DFT results

## Ag (Im-3m), at 7.5 GPa
AM05 results
computed bandgap energy: 0.00 eV
experimental value: Ag (Fm-3m) at ambient pressure: band gap 0 eV (a metal, no gap)

## KRbC2 (Pmm2)
HSE results
computed bandgap energy: 4.62 eV

## C6F8O4 (P-1)
MN12-SX results
computed bandgap energy: 4.43 eV

## Cu5La (F-43m), on the lattice of LaAg5
HSE results
computed bandgap energy: 0.00 eV
experimental value: unstrained Cu5La (Haucke compound, P6/mmm): band gap 0 eV (a metal, no gap)

## orthorhombic ZnGeN2 (Pna21)
M06-2X results
computed bandgap energy: 6.76 eV
experimental value: band gap 3.4 eV (direct)

## MnMoAs (P-43m), +1.5% uniaxial strain along [110]
r²SCAN results
computed bandgap energy: 0.00 eV

## Sn3Si5C6Ge2 (P3m1), +1.6% biaxial strain in the (0001) plane
TM results
computed bandgap energy: 0.00 eV

## Si2CO6 (C2)
HSE results
computed bandgap energy: 8.16 eV

## orthorhombic SiS2 (Ibam), +2% uniaxial strain along [001]
LC-ωPBE results
computed bandgap energy: 9.23 eV

## RuO4 (C2/c), -1% biaxial strain in the (001) plane
GW (G0W0 from PBEsol) results
computed bandgap energy: 4.70 eV

## NiPd4Fe4Mn (P4mm)
r²SCAN results
computed bandgap energy: 0.00 eV

## Ti2PSb (P63/mmc), -2% uniaxial strain along [11-20]
HSE results
computed bandgap energy: 0.00 eV